Computed values

DFT-PBEsol gives RuSe4 (No. 12) a V/N of 20.5 Å3/atom.
r2SCAN+rVV10 gives CrAs2Se6 (No. 146) a V/N of 25.6 Å3/atom.
PET-MAD-S 1.6 (machine-learned potential) predicts that Pb5Sn2Te7 (No. 71) has a V/N of 34.4 Å3/atom.
DFT-r2SCAN gives H4MnAs3NS6 (No. 146) (+1.5% biaxial strain in the (0001) plane) a V/N of 18.7 Å3/atom. As measured, unstrained H4MnAs3NS6 (R3) has a volume of 17.63 Å³/atom (93 K, diffraction).
DFT-HSE06 predicts that Ta4CoAl3 (No. 8) has a V/N of 16.4 Å3/atom.
DFT-PBEsol gives ZnGaNO (No. 29) (-3% uniaxial strain along [100]) a V/N of 11.5 Å3/atom.
DFT-PBEsol predicts that Ta2Nb2SiC2 (No. 160) (+2.4% biaxial strain in the (0001) plane) has a V/N of 14.1 Å3/atom.
PET-OMat-S (machine-learned potential) predicts that Y2Ni4AlSi3 (No. 115) (+0.8% biaxial strain in the (001) plane) has a V/N of 15.3 Å3/atom.
DFT-r2SCAN gives CaAuAs (No. 187) a V/N of 22.8 Å3/atom.
DFT-PBEsol gives HfAu2 (No. 139) (at 6 GPa) a V/N of 17.3 Å3/atom.
DFT-r2SCAN predicts that MgHgZn2Te4 (Amm2) has a V/N of 31.5 Å3/atom.
DFT-PBEsol gives CoRhPtNi (No. 47) a V/N of 12.6 Å3/atom.
r2SCAN+SOC predicts that Pb4MgS2Se3 (No. 166) has a V/N of 26.4 Å3/atom.
BLYP gives Al2STe2 (Imm2) a V/N of 32.8 Å3/atom.
PET-MAD-S 1.6 (machine-learned potential) gives CsCl-type SrTe (Pm-3m) a V/N of 33.8 Å3/atom.
DFT-PBEsol gives VPt3Zn2 (No. 123) (-0.8% biaxial strain in the (001) plane) a V/N of 13.8 Å3/atom.